Calculated properties

* ordered Ga0.6Al0.4P0.8Sb0.1As0.1 (space group Pm, monoclinic): DFT-r2SCAN volume 21.3 A^3/atom
* NaLiNiO2 (space group P3m1): MACE-MPA-0 (machine-learned potential) volume 11.1 A^3/atom
* Co3Sc2Sn2 (space group Cm, monoclinic): PET-OMat-S (machine-learned potential) volume 16.7 A^3/atom
* CoMnNi8Pt4 (space group P-1, triclinic): MACE-MPA-0 (machine-learned potential) volume 12.7 A^3/atom
* Ti2PdSi2 (space group P4/mbm): PET-OMAD-S (machine-learned potential) volume 14.5 A^3/atom
* Mo3S10Ti2 (space group Cm, monoclinic): r2SCAN+D3(BJ) volume 18.1 A^3/atom
* δ-Al3Ni2: PET-OMat-S (machine-learned potential) volume 13.8 A^3/atom
* AgAlSe2 (silver aluminum diselenide) (space group P4_2/m, tetragonal): DFT-r2SCAN volume 30.0 A^3/atom [expt.: AgAlSe2 (I-42d): volume = 23.83 Å³/atom (diffraction)]
* BiHfZr (space group I4mm, tetragonal): MACE-MPA-0 (machine-learned potential) volume 22.9 A^3/atom
* Ni3Rh (space group Pm-3m, cubic): rVV10 volume 12.1 A^3/atom
* Al2AsGa3N3Sb (space group Cm, monoclinic): DFT-r2SCAN volume 15.6 A^3/atom
* Fe5RuSi3Ti3 (space group Imm2, orthorhombic): rev-vdW-DF2 volume 11.7 A^3/atom
* B2CoLa (space group Cc, monoclinic): DFT-r2SCAN volume 15.1 A^3/atom
* Al5Co2Ni (space group I4mm, tetragonal): r2SCAN+rVV10 volume 12.3 A^3/atom
* BeHg3Te2S2 (space group Cmm2): SevenNet-0 (machine-learned potential) volume 28.0 A^3/atom
* ordered MoS0.5Te1.5 (space group Pm, monoclinic): rev-vdW-DF2 volume 23.9 A^3/atom
* Br2Ca3ClP (space group P4/mmm, tetragonal): DFT-PBEsol volume 27.1 A^3/atom
* AlAu2CaGa (space group P4/nmm, tetragonal): DFT-PBEsol volume 19.8 A^3/atom
* CoInNiSb (space group P2_1, monoclinic): DFT-r2SCAN volume 15.7 A^3/atom
* Ag4Te3SeS2 (space group Cm): DFT-PBEsol volume 25.0 A^3/atom
* orthorhombic gersdorffite (nickel arsenide sulfide): PET-OMat-S (machine-learned potential) volume 15.4 A^3/atom [expt.: NiAsS (P213): volume = 15.34 Å³/atom (diffraction)]
* CaO8P2Zr (space group C2/m, monoclinic): r2SCAN+rVV10 volume 12.9 A^3/atom
* ordered Ta0.75Nb0.25O2F (space group Pmm2, orthorhombic): SevenNet-0 (machine-learned potential) volume 15.7 A^3/atom
* In2Al3P3As2 (space group Cm): DFT-PBEsol volume 23.2 A^3/atom